Task: estimate the DFT-LDA result for rock-salt lithium chloride.
Answer: volume 15.3 A^3/atom
Experimentally, it has a volume of 17.00 Å³/atom (diffraction).

Q: What does DFT (r2SCAN) give for ordered W0.75Mo0.25O3 (Cm, No. 8)?
A: The volume is 14.0 A^3/atom.

Q: What does DFT (PBEsol) give for Ga2 N1 P1 (R3m, No. 160)?
A: The volume is 15.6 A^3/atom.

Task: estimate the DFT (r2SCAN) result for Al2 Mg3 S6 (R3, No. 146).
Answer: volume 22.9 A^3/atom

Q: What does PET-MAD-S 1.6 (machine-learned potential) give for Ge1 Mg1 S1 Se1 (R3m, No. 160)?
A: The volume is 20.6 A^3/atom.

Q: What does PET-OMAD-S (machine-learned potential) give for ordered Zr0.5Ti0.5O2 (Cmmm, No. 65) (+2.25% [010] uniaxial strain)?
A: The volume is 11.7 A^3/atom.

Q: What does DFT (PBE) give for silver indium telluride (AgInTe2) (R3m, No. 160) (+0.8% (11-20) biaxial strain)?
A: The volume is 35.6 A^3/atom.
In experiments on unstrained AgInTe2 (I-42d), the volume is 33.02 Å³/atom (diffraction).

Task: estimate the DFT (PBEsol) result for ordered Cd0.5Zn0.5Te (R3m, No. 160).
Answer: volume 30.8 A^3/atom

Task: estimate the MACE-MPA-0 (machine-learned potential) result for Mo1 Nb1 W1 (P3m1, No. 156).
Answer: volume 16.6 A^3/atom

Task: estimate the PET-OMat-S (machine-learned potential) result for barium iron tantalate (Ba2FeTaO6) (Fm-3m, No. 225).
Answer: volume 13.8 A^3/atom

Q: What does DFT (PBE) give for Mo1 O9 Te2 (P4/mmm, No. 123) (under 2.5 GPa)?
A: The volume is 13.8 A^3/atom.

Task: estimate the GFN1-xTB (tight binding) result for HfTi3O8 (C222).
Answer: volume 10.7 A^3/atom